compound; symmetry; system; lab value; theory; remark; average volume per atom [Å³ per atom]
CoCuAl; I4mm; -3.6% uniaxial strain along [110]; -; PBEsol; -; 11.4
tetragonal K1 Na2 O4 V1; I-42m, #121; P = 2.5 GPa; -; MS0; -; 14.3
SrNiSi3; Fmm2; -; -; MACE-MPA-0 (machine-learned potential); -; 17.5
orthorhombic Al3 Cu1 Ni2; Imma, #74; -; -; HSE06; -; 14.2
Al2GeSe; I-42d; +1% biaxial strain in the (001) plane; -; SevenNet-0 (machine-learned potential); -; 24.0
corundum V2O3; R-3c, #167; biaxially strained by -1% in the (10-10) plane; unstrained V2O3 (R-3c): volume 9.88 Å³/atom (diffraction); HSE06; doubtful; 10.0
monoclinic Ga1 Hf2 N1; Cm, #8; -; -; PET-OMAD-S (machine-learned potential); -; 15.2
tetragonal Ga2 In1 Ni3; P4/mmm, #123; -; -; r2SCAN+rVV10; -; 12.9
trigonal Al3 Ga3 P2 Sb4; P3m1, #156; -0.75% uniaxial strain parallel to [11-20]; -; HSE06; -; 25.9
tetragonal In2 S1 Sn1; I-42d, #122; -; -; PBEsol; -; 30.5
tetragonal Ge1 Si2; I41/amd, #141; -; -; PET-OMat-S (machine-learned potential); -; 21.4
Fr2PIBr4; I4mm; -; -; r2SCAN+SOC; -; 42.7
RbMgSbCl6; P312; -; -; r2SCAN+rVV10; -; 30.7
HgZn4Te5; I-4m2; -; -; TM; -; 29.1
trigonal Ag2 Cu3 Ni1; P-3m1, #164; +1% uniaxial strain parallel to [0001]; -; EAM (force field); -; 14.0
orthorhombic Hf1 Nb5; Cmmm, #65; -; -; r2SCAN; -; 18.6
delafossite CuGaO2; R-3m, #166; P = 7.5 GPa; CuGaO2 (R-3m) at ambient pressure: volume 11.32 Å³/atom (diffraction); r2SCAN; -; 10.4
monoclinic Ni1 O4 W1; P2/c, #13; biaxially strained by +2% in the (001) plane; unstrained Ni1 O4 W1 (P2/c): volume 10.65 Å³/atom (diffraction); r2SCAN; not the ground state; 10.9
orthorhombic Al1 B1 P2; Pmn21, #31; -; -; revTPSS; -; 15.7
monoclinic As2 B1 In4 P1 Sb2; Cm, #8; biaxially strained by -0.8% in the (001) plane; -; LDA; -; 25.6
trigonal C1 La1 N2 O2 Y1; P3m1, #156; P = 5 GPa; -; r2SCAN; -; 14.7
monoclinic Nb1 S6 Ta2; Cm, #8; -; -; r2SCAN+D3(BJ)-ATM+SOC; -; 19.7
wurtzite AlP; P63mc, #186; biaxially strained by -1.6% in the (0001) plane; -; PET-OMat-S (machine-learned potential); -; 20.4
Pt; -; -; volume 15.08 Å³/atom (diffraction); WC; -; 15.2
ScZn3InO6; R3m; at 8 GPa; -; LDA; -; 11.5
KBrCl2; R-3m; -; -; r2SCAN+rVV10; -; 38.7
orthorhombic Ba1 Ca1 O2; Pmma, #51; -; -; rigid-ion Morse (force field); -; 17.6
trigonal Cd4 Se5 Te1 Zn2; P3m1, #156; P = 1 GPa; -; r2SCAN; -; 27.3
tetragonal Ge1 Nb1 Ni1; P4/nmm, #129; -; -; PBEsol; -; 14.0
rhombohedral Al1 As1 In1 P1; R3m, #160; biaxially strained by +1% in the (0001) plane; -; PET-MAD-S 1.6 (machine-learned potential); -; 24.6
rhombohedral Ca1 O3 Pd1; R-3, #148; -; -; r2SCAN; -; 12.6
In2AlBN4; I-4; -; -; PET-OMat-S (machine-learned potential); -; 11.4